Formula; Space group; System; Functional; Result; lab value
Ba₂CdCl₂Te₂; #115; -; r2SCAN+rVV10; volume per atom 33 Å³ per atom; -
Ti4Re2Cu; I4mm; -; r2SCAN; volume per atom 15 Å³ per atom; -
CoLu₃Mn₂Si₃; #129; -; r2SCAN; volume per atom 17 Å³ per atom; -
La₃MoN₅; #140; -; DD-r2SCANH with spin-orbit coupling; calculated Eg 1.6 eV; -
ZrBe2; I41/amd; -; r2SCAN; volume per atom 14 Å³ per atom; -
Cu₇Zr₂; #12; -; r2SCAN; "mass per unit volume 8.42 g/cm3; cohesive energy 4.46 eV/atom; D(EF) 0.64 per eV per atom"; -
LaNi2Ga2; I4/mmm; -; r2SCAN; "smallest principal value of the plasma frequency tensor 4.70 eV; ħω_p (largest principal component) 5.16 eV; square root of the Fermi-surface average of v_F² 4.23 10⁵ m/s; ρλ figure of merit 9.7 10⁻¹⁶ Ω m²; ρ0λ along the optimal transport axis 9.5 10⁻¹⁶ Ω m²; resistivity times electron mean free path along the axis where the product is largest 9.8 10⁻¹⁶ Ω m²"; -
Ge₂Ir₂La; #139; -; r2SCAN; current spin polarization P (majority minus minority) 0.0 %; -
Br₃I₃MnTc; #1; -; r2SCAN+U; net magnetization 0.0 μ_B/atom; -
Bi₂Cs₂Pd; #63; -; r2SCAN+rVV10; "mass per unit volume 6.58 g/cm3; ΔE vs. competing phases -38 meV/atom; cohesive energy 2.73 eV/atom"; -
pyrophanite (MnTiO3); R-3; -; r2SCAN+U+rVV10; formation enthalpy -2.8 eV/atom; formation enthalpy -1355.6 kJ/mol (298 K)
Cu₃La₃Sb₄; #220; -; G₀W₀@r2SCAN, before the exciton; calculated Eg (G0W0, no excitonic correction) 0.61 eV; -
KSmS2; R-3m; -; r2SCAN; volume per atom 27 Å³ per atom; volume 26.78 Å³/atom (293 K, diffraction)
CrAsO4; Cm; -; r2SCAN+U; formation enthalpy -1.8 eV/atom; CrAsO4 (phase not stated): formation enthalpy -1062.1 kJ/mol (298.15 K)
Au₂Bi₇U; #129; -; r2SCAN; formation enthalpy -0.1 eV/atom; -
MgMn₂O₂P₂Sr₂; #139; -; r2SCAN; "maximum on-site magnetic moment 3.74 μB; μ0M 0.00 T; energy of the lowest non-ferromagnetic order relative to the ferromagnetic state -567 meV per magnetic atom"; -
F₆TiV; #225; -; r2SCANh; formation enthalpy -3.6 eV/atom; -
Cl₆CrSr₂; #5; -; r2SCAN+U; volume per atom 32 Å³ per atom; -
trirutile iron tellurate; -; -; r2SCAN+U+rVV10; calculated Eg 2.3 eV; -
EuHgS₄Sn; #40; -; r2SCAN+rVV10; formation enthalpy -1.0 eV/atom; -
La2Mn2GaGe3; I-4m2; -; r2SCAN; volume per atom 21 Å³ per atom; -
BaBe₄N₄Pd; #124; -; r2SCAN+rVV10; calculated Eg 1.7 eV; -
UPtGe; Pnma; species: ice, start: crystal; PBE; "negative of the reaction energy with ice 1.34 eV per molecule; first-step gravimetric water uptake from ice, relative to the starting solid 3.1 %"; -
F₆MnRb; #2; -; r2SCAN+U; "mass per unit volume 3.58 g/cm3; ΔE vs. competing phases 49 meV/atom"; -